{"compound": "Bi4SSe3Te2", "space_group": "R3m", "method": "MACE-MPA-0+D3(BJ) (machine-learned potential)", "bulk modulus K [GPa]": 36}
{"compound": "Hg2Br3I", "space_group": "Cm", "system": "at 2 GPa", "method": "BEEF-vdW", "remark": "without LO-TO splitting", "maximum zone-center phonon frequency (no LO-TO splitting) [1/cm]": 213}
{"compound": "P2SSe2", "space_group": "Immm", "method": "MACE-MPA-0 (machine-learned potential)", "ω_max(Γ) of the simulation cell [1/cm]": 294.4}
{"compound": "Co4S3OCl4", "space_group": "P3m1", "method": "BEEF-vdW", "cell volume per atom [Å³ per atom]": 18}
{"compound": "CaScCu2Pb2", "space_group": "P-3m1", "system": "+1.5% biaxial strain in the (0001) plane, other dimensions held", "method": "r2SCAN+SOC", "computed electronic band gap [eV]": 0.0}
{"compound": "Gd2La2O3N", "space_group": "Pm", "method": "DFT-HSE06", "density of states within about 0.4 eV of the Fermi energy [states/eV per atom]": 0.249, "electron spin polarization in an energy window around EF [%]": -1.14, "maximum site-projected spin moment [Bohr magnetons]": 6.974}
{"compound": "HP1-SiS2", "space_group": "P21/c", "system": "at 4 GPa", "method": "rVV10", "cell volume per atom [Å³ per atom]": 20, "experimental value": "SiS2 (I-42d) at ambient pressure: volume = 21.34 Å³/atom (diffraction)"}
{"compound": "GaAl2BP4", "space_group": "R3m", "method": "PET-OMat-S (machine-learned potential)", "cell volume per atom [Å³ per atom]": 19}
{"compound": "HfZrO4", "space_group": "Pmmn", "system": "+2.25% shear strain between [010] and [100]", "method": "DFT-HSE06", "computed smallest direct gap [eV]": 5.858}
{"compound": "Pb3SnO", "space_group": "Pm-3m", "system": "on the lattice of Ca3SnO", "method": "MACE-MPA-0 (machine-learned potential)", "lowest zone-center optical phonon frequency (negative if imaginary) [1/cm]": 41.01}
{"compound": "Mg3ZnO4", "space_group": "Pmmm", "system": "at 12 GPa", "method": "PET-MAD-S 1.6 (machine-learned potential)", "cell volume per atom [Å³ per atom]": 9}
{"compound": "MgCdSi2Sb2P2", "space_group": "C2", "method": "DFT-r2SCAN", "E_f [eV atom⁻¹]": -0.2}
{"compound": "CuAuAgIn2", "space_group": "P3m1", "method": "DFT-PBEsol", "lowest zone-center optical phonon frequency (negative if imaginary) [1/cm]": 53.18}
{"compound": "InGa5As6", "space_group": "P31m", "system": "-3% uniaxial strain along [11-20]", "method": "MACE-MPA-0 (machine-learned potential)", "remark": "without LO-TO splitting", "maximum zone-center phonon frequency (no LO-TO splitting) [1/cm]": 254}
{"compound": "RbNa2Sc3Se6", "space_group": "Cm", "method": "PET-OMAD-S (machine-learned potential)", "remark": "without LO-TO splitting", "maximum zone-center phonon frequency (no LO-TO splitting) [1/cm]": 281}
{"compound": "NbAlC", "space_group": "P4/nmm", "method": "PBEsol+DMFT", "largest screened d-shell local moment in the paramagnetic phase [Bohr magnetons]": 0.076, "largest equal-time local magnetic moment of any d shell [Bohr magnetons]": 1.671, "effective mass enhancement": 1.044}